DFT results

[PBEsol+DMFT] PtPdTe₃S (Cm, No. 8): calculated band gap = 0.00 eV
[HSE06+D3(BJ)] NbMoS4 (Amm2) (remark: without LO-TO splitting): highest zone-center phonon = 428 cm-1
[r2SCANh] ordered In₀.₅Ga₀.₅N (P3m1, No. 156): calculated band gap = 1.36 eV [lab value: In0.5Ga0.5N (alloy, wurtzite, P63mc): band gap 1.75 eV (film, 295 K, optical absorption)]
[HSE06] TiNb₂N₃ (Cm, No. 8) (remark: doubtful: it includes the strain energy of another functional's geometry): formation energy = -1.33 eV/atom